* K2LaTe4U (P2/m): r2SCAN+rVV10 electrons per atom (filled shells, U 5f) 3.2, band centre from the valence band top (filled shells, U 5f) -0.22 eV, electrons per atom (filled shells, Te 5s) 1.7, band centre from the valence band top (filled shells, Te 5s) -11.09 eV, electrons per atom (filled shells, Te 5p) 4.7, band centre from the valence band top (filled shells, Te 5p) -2.69 eV
* S2TlTm (R-3m): r2SCAN+rVV10 formation energy -1.74 eV/atom
* Al12Ca3Rh4 (P6_3/mmc): r2SCAN meta-GGA volume 16.9 Å³/atom; vs measured: volume = 16.95 Å³/atom (293 K, diffraction)
* Bi2GeTe3Y6 (C2/m): r2SCAN+rVV10 width of hyperbolic range 0.00 eV, mean interband ε2 from 800 to 2500 nm 3.4
* CuPdZn6 (R-3m): r2SCAN meta-GGA states at the Fermi level per eV per atom of its element (Pd 4d) 0.15, states at the Fermi level per eV per atom of its element (Cu 3d) 0.052, states at the Fermi level per eV per atom of its element (Zn 3d) 0.005
* AgErO8W2 (C2/m): r2SCAN meta-GGA distance to the next valence band 0.08 eV
* AsCrSb4Zr10 (I422): r2SCAN meta-GGA shear modulus 60.0 GPa, Young's modulus 154 GPa, Poisson ratio 0.28, density 7.43 g/cm³, hydrostatic bulk modulus 116 GPa, universal anisotropy index 0.36
* TaNbO4 (I41md): r2SCAN meta-GGA gap slope with pressure -5.4 meV/GPa, calculated gap slope with log volume 1.46 eV, calculated least direct gap slope with log volume 0.99 eV, hydrostatic bulk modulus 268 GPa